Computed values

stishovite (SiO2); vdW-DF-cx; theoretical band gap: 5.5 eV [experimental value: optical gap 8.75 eV (single crystal, 290 K, optical absorption threshold)]
defect chalcopyrite CdGa2Se4; PBE+D3; theoretical band gap: 1.5 eV [experimental value: band gap 2.43 eV (single crystal, photoelectric measurements)]
LiAuCl2 (space group P4/mmm); GGA-PBEsol; theoretical band gap: 0.3 eV
HfZrO4 (space group Pmmn), +1% biaxial strain in the (001) plane; vdW-DF-cx; theoretical band gap: 3.9 eV